Calculations on antifluorite potassium sulphide with PW91 yield a calculated VBM–CBM gap of 2.39 eV. Calculations on the (11-20) face of Al2O3 (aluminum oxide) [R3m, no. 160] (7.5 Å film) with AM05 yield a calculated VBM–CBM gap of 3.21 eV. In the lab, bulk Al2O3 (α, R-3c) shows a band gap of 8.8 eV (direct). Calculations on GeSi2N4 [P2_1/m, no. 11] with GGA-PBEsol yield a calculated VBM–CBM gap of 3.65 eV. With GGA-PBE, we obtain for LaIrGe3(100) surface [I4mm, no. 107] (4.5 Å film) a calculated VBM–CBM gap of 0.00 eV. When bulk LaIrGe3 (I4mm) is measured, the band gap is 0 eV (a metal, no gap). With GGA-PBE, we obtain for Na2TaNbO6 [C2] a calculated VBM–CBM gap of 3.86 eV. With vdW-DF, we obtain for SrZn2N2(110) surface [P2/m, no. 10] (7.6 Å film) a calculated VBM–CBM gap of 0.00 eV. Measurements on bulk SrZn2N2 (P-3m1) find a band gap of 1.6 eV (powder). Calculations on ordered AuBr0.25Cl0.75 [Imm2, no. 44] with PBE+D3(BJ) yield a calculated VBM–CBM gap of 1.57 eV. Calculations on 2H-SiC [P63mc] with HSE06@PBE yield a calculated VBM–CBM gap of 3.21 eV. As measured, SiC (P63mc) has a band gap of 3.2 eV (2H). With HSE06@PBE, we obtain for scheelite-type yttrium arsenate(001) surface (8.4 Å film) a calculated VBM–CBM gap of 5.79 eV. With HSE06@PBE, we obtain for In2AlGaO6 [R3, no. 146] a calculated VBM–CBM gap of 3.68 eV. With LAK, we obtain for stishovite (silica) [P4_2/mnm, no. 136] a calculated VBM–CBM gap of 6.39 eV. Measurements on SiO2 (P42/mnm) find an optical gap of 8.75 eV (single crystal, 290 K, optical absorption threshold). Calculations on a two-dimensional structure of AlIn5Te3Se3 with GGA-PBEsol yield a calculated VBM–CBM gap of 1.44 eV. With HSE, we obtain for CdZnSSe(11-20) surface [R3m, no. 160] (8.1 Å film) a calculated VBM–CBM gap of 2.85 eV. When Cd0.5Zn0.5S0.5Se0.5 (wurtzite, P63mc) is measured, the band gap is 2.43 eV (film, 300 K, optical transmission). With HSE, we obtain for the (100) surface of ScIn3Te4 [I-42m] (12.4 Å film) a calculated VBM–CBM gap of 0.73 eV. Calculations on the (001) surface of Sc3Al2N5 [Immm] (7.6 Å film) with SCAN yield a calculated VBM–CBM gap of 0.66 eV. Calculations on a (10-10)-oriented film of MgTe (magnesium telluride) (about 12 Å thick, with Se for the outermost Te) with LAK yield a calculated VBM–CBM gap of 3.14 eV.